Calculated properties

Task: estimate the PBEsol result for t-O2Zr.
Answer: V/N 11.1 Å³ per atom
Measurements on O2Zr (P42/nmc) find a volume of 11.13 Å³/atom (diffraction).